Simulation summary

Mg2PI [R3m] was studied in vdW-DF-cx, where its elastic stiffness constant C33 equals 35.33 GPa, its elastic stiffness constant C44 equals 3.34 GPa and its Poisson's ratio from the Hill-averaged bulk and shear moduli equals 0.357.
wurtzite GaN was studied in DFT-PBE, where its elastic stiffness constant C33 equals 356.9 GPa, its elastic stiffness constant C44 equals 89.30 GPa, its Poisson's ratio from the Hill-averaged bulk and shear moduli equals 0.248, its empirical Vickers hardness estimate equals 15.73 GPa, its aggregate compressional wave velocity VP equals 7.256 km/s and its aggregate shear-wave velocity VS equals 4.197 km/s. In experiments on it, the C33 is 387 GPa (wurtzite, 300 K), the C44 is 105 GPa (wurtzite, single crystal, bulk), the Poisson's ratio is 0.18 (single crystal, 298 K), the nanoindentation hardness is 15.5 GPa (wurtzite, 300 K), the longitudinal speed of sound is 7.8 km/s (from the single-crystal elastic constants) and the transverse speed of sound is 4.444 km/s (single crystal, average of measured single-crystal elastic constants).
Within DFT-PBE, AlInO3 [R3c] is found to have an elastic stiffness constant C33 of 239.5 GPa, an elastic stiffness constant C44 of 84.00 GPa, a Poisson's ratio from the Hill-averaged bulk and shear moduli of 0.263, an aggregate compressional wave velocity VP of 7.005 km/s, an aggregate shear-wave velocity VS of 3.974 km/s and a ΘD (elastic) of 599.8 K.
Within DFT-PBE, GaInN2 [P3m1] is found to have an elastic stiffness constant C33 of 284.8 GPa, an elastic stiffness constant C44 of 59.14 GPa, a Poisson's ratio from the Hill-averaged bulk and shear moduli of 0.285, an empirical Vickers hardness estimate of 10.49 GPa, an aggregate compressional wave velocity VP of 6.038 km/s and an aggregate shear-wave velocity VS of 3.308 km/s.
Within DFT-PBEsol, InScN2 [P4/mmm] is found to have an elastic stiffness constant C33 of 310.7 GPa and an elastic stiffness constant C44 of 129.1 GPa.
SnGe2 [P3m1] was studied in DFT (LDA), where its elastic stiffness constant C33 equals 128.6 GPa and its elastic stiffness constant C44 equals 36.72 GPa.
chalcopyrite GaAgSe2 was studied in DFT-PBEsol, where its elastic stiffness constant C33 equals 71.15 GPa, its elastic stiffness constant C44 equals 23.09 GPa, its Poisson's ratio from the Hill-averaged bulk and shear moduli equals 0.361, its aggregate compressional wave velocity VP equals 3.854 km/s, its aggregate shear-wave velocity VS equals 1.795 km/s and its ΘD (elastic) equals 207.8 K. When GaAgSe2 (I-42d) is measured, the C33 is 70.7 GPa (inelastic neutron scattering), the C44 is 21.2 GPa (inelastic neutron scattering) and the Debye temperature is 156 K (chalcopyrite).
Within DFT (LDA), Be2MgAs2 [P-3m1] is found to have an elastic stiffness constant C33 of 166.8 GPa, an elastic stiffness constant C44 of 31.41 GPa, a Poisson's ratio from the Hill-averaged bulk and shear moduli of 0.255, an aggregate compressional wave velocity VP of 6.029 km/s, an aggregate shear-wave velocity VS of 3.459 km/s and a ΘD (elastic) of 460.5 K.
SnSi5 [I-4m2] was studied in DFT (LDA), where its elastic stiffness constant C33 equals 142.2 GPa, its elastic stiffness constant C44 equals 66.83 GPa, its Poisson's ratio from the Hill-averaged bulk and shear moduli equals 0.230, its empirical Vickers hardness estimate equals 8.489 GPa, its aggregate compressional wave velocity VP equals 6.928 km/s and its aggregate shear-wave velocity VS equals 4.105 km/s.
Within WC, wurtzite CdTe is found to have an elastic stiffness constant C33 of 71.85 GPa, an elastic stiffness constant C44 of 11.68 GPa, a Poisson's ratio from the Hill-averaged bulk and shear moduli of 0.350, an aggregate compressional wave velocity VP of 3.209 km/s, an aggregate shear-wave velocity VS of 1.540 km/s and a ΘD (elastic) of 159.2 K. As measured, CdTe (F-43m) has a Debye temperature of 158 K. As measured, CdTe (zincblende, F-43m) has a Poisson's ratio of 0.41, a longitudinal speed of sound of 3.4 km/s (300 K) and a transverse speed of sound of 1.7 km/s (300 K).
hexagonal K3Sb was studied in DFT-PBE, where its elastic stiffness constant C33 equals 26.93 GPa, its elastic stiffness constant C44 equals 4.55 GPa, its Poisson's ratio from the Hill-averaged bulk and shear moduli equals 0.277, its aggregate compressional wave velocity VP equals 3.002 km/s, its aggregate shear-wave velocity VS equals 1.666 km/s and its ΘD (elastic) equals 156.3 K.
Hf2S3Se [P3m1] was studied in DFT (LDA), where its elastic stiffness constant C33 equals 56.04 GPa and its elastic stiffness constant C44 equals 16.28 GPa.